Simulation summary

crystal, symmetry, case, functional, remark, ω_max(Γ) [cm-1], lab value
lead diselenide (PbSe2), Pa-3, +1.2% biaxial strain in the (111) plane, HSE06 hybrid DFT, without LO-TO splitting, 281, -
ZnCuIrSr, R3m, -1% uniaxial strain along [1-100], HSE06 hybrid DFT, without LO-TO splitting, 237, -
zirconium disulfide (ZrS2), R-3m, -, r2SCAN+D3(BJ), without LO-TO splitting, 327, "ZrS2 (1T trigonal, P-3m1): highest zone-centre phonon 334 cm⁻¹ (300 K, micro-Raman spectroscopy)"
PbSnMg6NF, F-43m, -, r2SCAN meta-GGA, without LO-TO splitting, 501, -
Sb4Se3, R-3m, at 3 GPa, DFT-LDA, without LO-TO splitting, 195, -
Al5B2P2N5, R3m, -, PET-MAD-S 1.6 (machine-learned potential), without LO-TO splitting, 1163, -
SnHfS2Se2, P-3m1, -, rev-vdW-DF2, without LO-TO splitting, 332, -
Cd2BeTe3, P3m1, -, r2SCAN meta-GGA, without LO-TO splitting, 472, -
cadmium oxide (CdO), I4/m, -, r2SCAN meta-GGA, without LO-TO splitting, 555, "CdO (rocksalt, Fm-3m): highest zone-centre phonon 262 cm⁻¹ (infrared measurements)"
CuLaSb, P63/mmc, -, PET-OMat-S (machine-learned potential), without LO-TO splitting, 208, -
Rh2CuTi3, P4/mmm, -, DFT (PBEsol), without LO-TO splitting, 250, -
In5GaAs2Bi4, C2, -, PET-OMAD-S (machine-learned potential), without LO-TO splitting, 204, -
MgHg3S2Te2, Pm, "+1.6% biaxial strain in the (001) plane, other dimensions held", r2SCAN meta-GGA, without LO-TO splitting, 332, -
SrZn2F6, C2/m, -2.4% biaxial strain in the (001) plane, DFT (PBEsol), without LO-TO splitting, 471, -
MnSb2, Pnnm, -, DFT (PBEsol), without LO-TO splitting, 303, -
ZnPtLa, P63/mmc, -, HSE12, without LO-TO splitting, 188, -
Sr2CN2F2, P-3m1, "+1% uniaxial strain along [1-100], other dimensions held", HISS, without LO-TO splitting, 2197, -
germanium ditelluride (GeTe2), P-3m1, on the lattice of PtTe2, SevenNet-l3i5 (machine-learned potential), without LO-TO splitting, 162, -
Nb6Pt3CuNi2, C2/m, -, PET-OMAD-S (machine-learned potential), without LO-TO splitting, 256, -
VLi2KO4, I-42m, -, AM05, without LO-TO splitting, 817, -
CuSi2P3, Imm2, -3% biaxial strain in the (100) plane, DFT (PBEsol), without LO-TO splitting, 545, -
CrSi2, Fddd, +2% biaxial strain in the (001) plane, GAM, without LO-TO splitting, 569, "unstrained CrSi2 (P6422): highest zone-centre phonon 456 cm⁻¹ (single crystal, 295 K, circularly polarised Raman)"
zinc-blende gallium arsenide, -, +2.25% shear strain between [110] and [001], PET-OMat-S (machine-learned potential), without LO-TO splitting, 255, unstrained GaAs (F-43m): highest zone-centre phonon 267.5 cm⁻¹ (zone-centre TO phonon)
ordered W0.5Mo0.5Pt2, P4/mmm, +0.8% uniaxial strain along [001], HSE06 hybrid DFT, without LO-TO splitting, 242, -
B20 AlPd, -, +1.5% shear strain between [110] and [001], MACE-MPA-0 (machine-learned potential), without LO-TO splitting, 301, -
AgSbS, C2/m, at 6 GPa, PET-MAD-S 1.6+D3(BJ) (machine-learned potential), without LO-TO splitting, 296, -
copper selenite (CuSeO3), P-1, -, CHGNet 0.3.0+D3(BJ) (machine-learned potential), not the ground state; without LO-TO splitting, 734, -
W2Zr3, I4/mmm, on the lattice of Ta3W2, HSE06 hybrid DFT, without LO-TO splitting, 248, -
YTlTe2, R3m, on the lattice of TlBiTe2, r2SCAN meta-GGA, without LO-TO splitting, 168, -
Rb2SiH6, Fm-3m, -, PET-OMAD-S (machine-learned potential), without LO-TO splitting, 1734, "highest zone-centre phonon 1742 cm⁻¹ (powder, Raman)"
AlZnZr2, Pmmm, -, DFT (PBEsol), without LO-TO splitting, 294, -
InGa3As4, P-4m2, -, DFT (PBEsol), without LO-TO splitting, 262, -